Calculated properties

CaHo2Zn3 [P4/mmm], (001) surface plane / r2SCAN / surface energy 1.05 J/m2
O8Pb3Sr2 [P6_3mc] / r2SCAN / net magnetic moment 0.00 μB/atom
Ca3Ni4Sn4 [Immm] / r2SCAN / volume 20.1 Å³/atom
Mg2SSe [Pna2_1], temperature: 300 / r2SCAN / lattice thermal conductivity in its best direction at 300 K by the Boltzmann equation in r2SCAN 12.47 W/(m K) / mean lattice thermal conductivity with one isotope of each element at 300 K by the Boltzmann equation in r2SCAN 11.84 W/(m K) / share of the heat-carrying phonons' scattering that is by four-phonon collisions at 300 K by the Boltzmann equation in r2SCAN 9.2 % / free path beyond which half of the heat is carried at 300 K by the Boltzmann equation in r2SCAN 112.1 nm / lattice thermal conductivity along a at 300 K by the Boltzmann equation in r2SCAN 10.53 W/(m K) / lattice thermal conductivity along b at 300 K by the Boltzmann equation in r2SCAN 10.86 W/(m K)
MgSiTeO6 [P-31c] / r2SCAN / volume 10.2 Å³/atom
fluorite-type platinum dialuminide [Fm-3m] / r2SCAN / formation energy -0.97 eV/atom; vs measured: formation enthalpy -252 kJ/mol (quoted from the de Boer and Pretorius compilations)
Rb4V2O7 [C2/m] / r2SCAN+U / formation energy -2.38 eV/atom
pyrochlore O7V2Y2 / r2SCAN / formation energy -3.25 eV/atom